DFT results

Within PBEsol, a 2D form of Mg2H2O3 (both in-plane lattice constants changed by +1.5%) is found to have a computed bandgap energy of 2.76 eV. MoMn3Ge4 in R3 was studied in r2SCAN, where its computed bandgap energy equals 0.00 eV. A 2D form of zirconium nitride chloride was studied in HSE06@PBE, where its computed bandgap energy equals 3.16 eV. Within HSE06@PBE, lithium arsenate in Pmn21 ([001] axis strained uniaxially by +1.2%) is found to have a computed bandgap energy of 6.13 eV. the strontium tin titanium oxide Sr2SnTiO6 in Pmm2 was studied in r2SCAN, where its computed bandgap energy equals 2.61 eV. Within HSEsol, WMo3S3Se5 in P3m1 (+4.5% shear strain between [0001] and [1-100]) is found to have a computed bandgap energy of 0.74 eV. cotunnite (PbCl2) in Pnma (+4.5% biaxial strain in the (001) plane, other dimensions held) was studied in r2SCAN, where its computed bandgap energy equals 4.09 eV. Experiment gives unstrained PbCl2 (orthorhombic, Pnma) a band gap of 4.88 eV (298 K). the scandium indium nitride Sc2InN3 in C2/m was studied in WC, where its computed bandgap energy equals 0.81 eV. Within PBEsol, the copper gallium tungsten oxide CuGaW2O8 in P2 (sheared by +0.75% between the [001] and [010] axes) is found to have a computed bandgap energy of 0.59 eV. the scandium indium nitride ScInN2 in P4/mmm (sheared by +3.38% between the [100] and [001] axes) was studied in HSE06, where its computed bandgap energy equals 1.64 eV. Within PBE, TiHfZrSr3O9 in Amm2 is found to have a computed bandgap energy of 2.65 eV. A 2D form of InSbSeTe2 was studied in HSE06, where its computed bandgap energy equals 0.48 eV. Within HSE06@PBE, the magnesium zinc chloride Mg2ZnCl6 in C2/m (+2% (100) biaxial strain, out-of-plane dimension fixed) is found to have a computed bandgap energy of 6.02 eV. Within PBE, the lithium indium iridium oxide LiInIr4O8 in F-43m ((001)-plane biaxial strain: -1%) is found to have a computed bandgap energy of 0.00 eV. the cesium rubidium chloride CsRbCl2 in P-3m1 ((0001)-plane biaxial strain: +3%) was studied in PBEsol, where its computed bandgap energy equals 4.82 eV. hexagonal GeSb4Te7 in P-3m1 (+1% biaxial strain in the (0001) plane) was studied in PBE0@PBE (remark: doubtful: the step to a band edge, which was taken from another method's bands, may not hold here), where its computed bandgap energy equals 0.67 eV. In the lab, GeSb4Te7 (amorphous) shows an optical gap of 0.5 eV (film, optical transmission). the magnesium cadmium sulfide MgCdS2 in R3m ((10-10)-plane biaxial strain: +3%) was studied in PBEsol, where its computed bandgap energy equals 1.58 eV. Within HSE06, the lead hafnium titanium oxide Pb2HfTiO6 in P4/mmm is found to have a computed bandgap energy of 2.87 eV. Within r2SCAN, a 2D form of tantalum nickel selenide (with the lattice vectors of Ta2NiS5) is found to have a computed bandgap energy of 0.00 eV. Within PBEsol, rutile-type silica is found to have a computed bandgap energy of 4.79 eV. Experiment gives SiO2 (P42/mnm) an optical gap of 8.75 eV (single crystal, 290 K, optical absorption threshold). Within PBEsol, a sheet of PtS2 (on the lattice of PtSe2) is found to have a computed bandgap energy of 1.39 eV. Within LAK, Li2TaNbO6 in P4/m (at 3 GPa) is found to have a computed bandgap energy of 2.67 eV. Within PBE, lithium oxide in Pn-3m is found to have a computed bandgap energy of 2.78 eV. Experimentally, Li2O (Fm-3m) has a band gap of 8.0 eV. KBaZrNbO6 in F-43m (+0.8% biaxial strain in the (001) plane) was studied in SCAN, where its computed bandgap energy equals 2.80 eV. Sr2ZrTiO6 in P4/mmm was studied in HSE06, where its computed bandgap energy equals 3.25 eV. the manganese molybdenum hydride MnMoH in P3m1 was studied in r2SCAN, where its computed bandgap energy equals 0.00 eV. NaAuO2 in Cmcm was studied in PBE+rVV10L, where its computed bandgap energy equals 1.10 eV. A 2D form of GeBi2Te4 was studied in PBEsol, where its computed bandgap energy equals 0.92 eV. wurtzite aluminum phosphide was studied in GW (G₀W₀@PBE), where its computed bandgap energy equals 2.76 eV. When AlP (zincblende, F-43m) is measured, the band gap is 2.42 eV (300 K, indirect). Within PW91, eta2-CuAl in C2/m ((001)-plane biaxial strain: -1.2%) is found to have a computed bandgap energy of 0.00 eV. Experimentally, unstrained CuAl (C2/m) has a band gap of 0 eV (metallic, no gap). Within PBEsol, intermetallic VAg3 in Pm-3m is found to have a computed bandgap energy of 0.00 eV. 2H-copper aluminum oxide in P63/mmc was studied in GW (G₀W₀@PBE), where its computed bandgap energy equals 3.11 eV.